[DFT (PBE)] Hf3SnO8 [P-43m]: lattice parameter a = 5.126 Å
[DFT (LDA)] GaAlP2 [P3m1, no. 156], Si_P (site 4 of 6), 1 out of 18: lattice parameter a = 3.818 Å, c lattice constant = 19.00 Å, average distance from the dopant site to its 4 nearest neighbors = 2.365 Å, relative change in mean atomic volume = 0.442 %
[DFT (PBE)] ZrTiGe2Si2 [F222, no. 22]: lattice parameter a = 5.081 Å, b = 8.679 Å, c lattice constant = 8.918 Å, mass per unit volume = 5.751 g cm⁻³, average distance from each atom to its closest neighbor = 2.655 Å, shortest interatomic distance = 2.642 Å
[DFT (PBE)] Mo4GaS8 [F-43m, no. 216]: lattice parameter a = 9.814 Å, mass per unit volume = 4.989 g cm⁻³, average distance from each atom to its closest neighbor = 2.336 Å, shortest interatomic distance = 2.312 Å; vs measured: a = 9.74 Å (diffraction)
[DFT (PBEsol)] Cd4ZnTe5 [Cm], Sb substituting for Te (site 5 of 5), 1 in 15: lattice parameter a = 7.835 Å, b = 4.529 Å, c lattice constant = 18.73 Å, average distance from the dopant site to its 4 nearest neighbors = 2.691 Å, relative change in mean atomic volume = -0.253 %
[DFT (r2SCAN)] In3Al5N8 [Pm, no. 6], Zn_In (site 1 of 3), 1 out of 6: lattice parameter a = 5.675 Å, b = 3.216 Å, c lattice constant = 10.53 Å, average distance from the dopant site to its 4 nearest neighbors = 2.032 Å, relative change in mean atomic volume = -1.651 %
[DFT (PBEsol)] MoSiO4 [Cmmm, no. 65]: lattice parameter a = 6.343 Å, b = 6.548 Å, c lattice constant = 2.686 Å, mass per unit volume = 5.597 g cm⁻³, average distance from each atom to its closest neighbor = 1.810 Å, shortest interatomic distance = 1.765 Å
[DFT (LDA)] SiGe3 [P3m1, no. 156], ε_biaxial = -0.75%, strain plane (0001): lattice parameter a = 3.892 Å, c lattice constant = 12.90 Å
[DFT (PBEsol)] PdAu [R-3m]: lattice parameter a = 2.820 Å, c lattice constant = 13.71 Å, mass per unit volume = 16.00 g cm⁻³, average distance from each atom to its closest neighbor = 2.806 Å, shortest interatomic distance = 2.806 Å
[DFT (PBE)] pre-perovskite PbTiO3 [I4/m]: lattice parameter a = 12.70 Å, c lattice constant = 3.794 Å; vs measured: a = 12.385, c = 3.82 Å (293 K, diffraction)
[DFT (PBEsol)] Hg4STe3 [Pmm2, no. 25]: lattice parameter a = 4.503 Å, b = 9.029 Å, c lattice constant = 6.320 Å
[DFT (r2SCAN)] rocksalt zinc oxide, Cu_Zn, 1 out of 16: lattice parameter a = 4.278 Å, average distance from the dopant site to its 6 nearest neighbors = 2.136 Å, relative change in mean atomic volume = 0.100 %